Calculated properties

Calculations on Al3RuO6 (C2) (temperature: 300) with Boltzmann equation in r2SCAN yield an average κL at 300 K (BTE, r2SCAN) of 18.36 W/mK, a smallest principal value of the lattice thermal conductivity tensor at 300 K from the Boltzmann transport equation with r²SCAN of 16.31 W/mK, an anisotropy factor κ_lat(max)/κ_lat(min) at T = 300 K from the BTE with the r2SCAN meta-GGA of 1.24, a mean fractional phonon linewidth at T = 300 K from r²SCAN Boltzmann transport calculations of 0.80 % and a fraction of the phonon thermal conductivity carried by interband tunneling at 300 K (r2SCAN BTE) of 3.00 %.
Calculations on HgCdTe2 (I-42d) (temperature: 300) with Boltzmann equation in r2SCAN+rVV10 yield an average κL at 300 K (BTE, r2SCAN) of 0.66 W/mK, a smallest principal value of the lattice thermal conductivity tensor at 300 K from the Boltzmann transport equation with r²SCAN of 0.66 W/mK, an anisotropy factor κ_lat(max)/κ_lat(min) at T = 300 K from the BTE with the r2SCAN meta-GGA of 1.01, a mean fractional phonon linewidth at T = 300 K from r²SCAN Boltzmann transport calculations of 5.79 % and a fraction of the phonon thermal conductivity carried by interband tunneling at 300 K (r2SCAN BTE) of 14.77 %.
With Boltzmann equation in r2SCAN, we obtain for Cu2InBSe4 (I-4) (temperature: 300) an average κL at 300 K (BTE, r2SCAN) of 3.36 W/mK, a smallest principal value of the lattice thermal conductivity tensor at 300 K from the Boltzmann transport equation with r²SCAN of 3.30 W/mK, an anisotropy factor κ_lat(max)/κ_lat(min) at T = 300 K from the BTE with the r2SCAN meta-GGA of 1.03, a mean fractional phonon linewidth at T = 300 K from r²SCAN Boltzmann transport calculations of 3.09 % and a fraction of the phonon thermal conductivity carried by interband tunneling at 300 K (r2SCAN BTE) of 4.09 %.
Calculations on NaCu15Zn8Sn8S32 (P-4) (temperature: 300) with Boltzmann equation in r2SCAN yield an average κL at 300 K (BTE, r2SCAN) of 5.85 W/mK, a smallest principal value of the lattice thermal conductivity tensor at 300 K from the Boltzmann transport equation with r²SCAN of 5.60 W/mK, an anisotropy factor κ_lat(max)/κ_lat(min) at T = 300 K from the BTE with the r2SCAN meta-GGA of 1.07 and a mean fractional phonon linewidth at T = 300 K from r²SCAN Boltzmann transport calculations of 2.23 %.
With Boltzmann equation in r2SCAN, we obtain for KHf2N3 (I4/mmm) (temperature: 300) an average κL at 300 K (BTE, r2SCAN) of 28.24 W/mK, a smallest principal value of the lattice thermal conductivity tensor at 300 K from the Boltzmann transport equation with r²SCAN of 27.43 W/mK, an anisotropy factor κ_lat(max)/κ_lat(min) at T = 300 K from the BTE with the r2SCAN meta-GGA of 1.09, a mean fractional phonon linewidth at T = 300 K from r²SCAN Boltzmann transport calculations of 1.10 % and a fraction of the phonon thermal conductivity carried by interband tunneling at 300 K (r2SCAN BTE) of 1.00 %.
When Cu2ZnSnS4 (I-42m) is measured, the thermal conductivity is 3 W/(m K) (300 K, measured total conductivity of a poor electrical conductor). Calculations on Cu2ZnSnS4 (I-42m) (temperature: 300) with Boltzmann equation in r2SCAN yield an average κL at 300 K (BTE, r2SCAN) of 9.84 W/mK, a smallest principal value of the lattice thermal conductivity tensor at 300 K from the Boltzmann transport equation with r²SCAN of 9.48 W/mK, an anisotropy factor κ_lat(max)/κ_lat(min) at T = 300 K from the BTE with the r2SCAN meta-GGA of 1.06, a mean fractional phonon linewidth at T = 300 K from r²SCAN Boltzmann transport calculations of 1.98 % and a fraction of the phonon thermal conductivity carried by interband tunneling at 300 K (r2SCAN BTE) of 1.63 %.